Calculated properties

When the (110) surface of MgZnSe2 [I-42d] (8.2 Å film) is calculated with hybrid DFT (HSE06), the ionization energy is 6.65 eV.
When the (100) Cd4HgTe5 surface [I-4m2] (film thickness 6.9 Å) is calculated with DFT-PBEsol, the ionization energy is 5.15 eV.
We ran DFT-PBEsol on the (10-11) surface of WN2 [P6422] (15.8 Å film) and found that its ionization energy is 5.22 eV.
When the (100) Cs2AgBiCl6 surface [I4/m] (film thickness 3.8 Å) is calculated with DFT-PBEsol, the ionization energy is 5.09 eV. As measured, Cs2AgBiCl6 (Fm-3m) has an ionisation energy of 6 eV (film, UPS).
When the (010) Sr4SbBr5 surface [C2/m] (film thickness 9.2 Å) is calculated with hybrid DFT (HSE06), the ionization energy is 4.14 eV.
When the (010) surface of MgHgS2 [Cm] (5.7 Å film) is calculated with hybrid DFT (HSE06), the ionization energy is 6.32 eV.
When the (010) TlCNS surface [Pbcm] (film thickness 13.3 Å) is calculated with DFT-PBEsol, the ionization energy is 5.61 eV.
We ran hybrid DFT (HSE06) on the (110) cubic Rb3Bi surface (film thickness 12.6 Å) and found that its ionization energy is 2.55 eV.
We ran DFT (r2SCAN) on the (11-20) BeZnS2 surface [Cm] (film thickness 3.6 Å) and found that its ionization energy is 6.81 eV.
When the (001) RbBeF3 surface [P212121] (film thickness 18.8 Å) is calculated with HSEsol, the ionization energy is 8.87 eV.
We ran hybrid DFT (HSE06) on the (010) Pb5Se3Te2 surface [Immm] (film thickness 6.3 Å) and found that its ionization energy is 4.61 eV.
We ran DFT-PBEsol on the (11-20) Cs3RbNa2As2 surface [P3m1] (film thickness 13.5 Å) and found that its ionization energy is 2.53 eV.
We ran hybrid DFT (HSE06) on the (11-20) YPdAs surface [P63mc] (film thickness 6.4 Å) (remark: doubtful: this k-mesh is coarse for a metal) and found that its ionization energy is 4.37 eV.
We ran hybrid DFT (HSE06) on the (100) surface of RbAuS2 [P4/mbm] (15.3 Å film) and found that its ionization energy is 6.05 eV.
We ran r2SCAN+D3(BJ) on a two-dimensional crystal of Hf2S2SeTe [Pm] (2L) (remark: doubtful) and found that its ionization energy is 5.25 eV.
When a neutral Ti vacancy in a sheet of SnTiO3 (30-atom cell) is calculated with DFT (r2SCAN) (remark: doubtful), the ionization energy is 5.94 eV.